Calculated properties

In experiments on Rb2MnTe2 (Ibam), the volume is 39.08 Å³/atom (diffraction). SevenNet-l3i5 (machine-learned potential) gives orthorhombic Rb2MnTe2 [Ibam] a volume of 41.1 Å³/atom.